PBEsol predicts that MoRe3 [Pmm2] has a density of states within about 0.2 eV of the Fermi level of 1.036 states/eV per atom, a mean Fermi velocity of 4.098 10⁵ m/s, a shear modulus (Hill average) of 123.0 GPa, a Young's modulus (Hill average) of 331.5 GPa, a Poisson's ratio (Hill average) of 0.347 and a longitudinal speed of sound in a polycrystal of 5.351 km/s.
PBEsol gives hexagonal Ni1 Ru2 [P6$_{3}$/mmc, No. 194] a resistivity times mean free path, ρλ (along c) of 5.421 10⁻¹⁶ Ω m², a shear modulus (Hill average) of 137.1 GPa, a Young's modulus (Hill average) of 356.8 GPa, an elastic constant C11 of 509.3 GPa, an elastic constant C12 of 214.6 GPa and an elastic constant C13 of 178.4 GPa.
rev-vdW-DF2 predicts that trigonal ordered Cd$_{0.5}$Zn$_{0.5}$Se [P-3m1, No. 164] has a mean electron mass of 0.11 electron masses.
PBE+D3(BJ) predicts that Mo2Se3Te [P3m1] (-1.5% uniaxial strain along [11-20]) has a lattice constant a of 3.326 Å, a lattice constant c of 13.00 Å, a density of 7.486 g/cm³, a mean distance to the nearest neighbour of 2.554 Å, a shortest distance from Te to its first shell of neighbours of 2.697 Å and a longest distance from Te to its first shell of neighbours of 2.707 Å.
PBEsol gives hexagonal Al1 In1 O3 [P6$_{3}$/mmc, No. 194] (uniaxial ε_[0001] = +1%, ε$_{⊥}$ = 0) an energy relative to the unstrained cell of 0.901 meV/atom and a uniaxial stress, positive in tension of 3.098 GPa.
CHGNet 0.3.0 (machine-learned potential) predicts that rutile niobium(IV) oxide has a volume of 12.2 Å³ per atom. Experiment gives NbO2 (I41/a) a volume of 11.68 Å³/atom (diffraction).
HSE06 predicts that an isolated sheet of S1 Se1 Sn1 (isotropic in-plane strain of -0.8%) (remark: doubtful) has an ionization potential of 6.72 eV.
PET-OMAD-S (machine-learned potential) gives trigonal In1 N2 Y1 [P3m1, No. 156] an elastic constant C44 of 41.97 GPa, a Poisson's ratio (Hill average) of 0.366, a longitudinal speed of sound in a polycrystal of 5.310 km/s, a transverse speed of sound in a polycrystal of 2.439 km/s and an elastic Debye temperature of 320.9 K.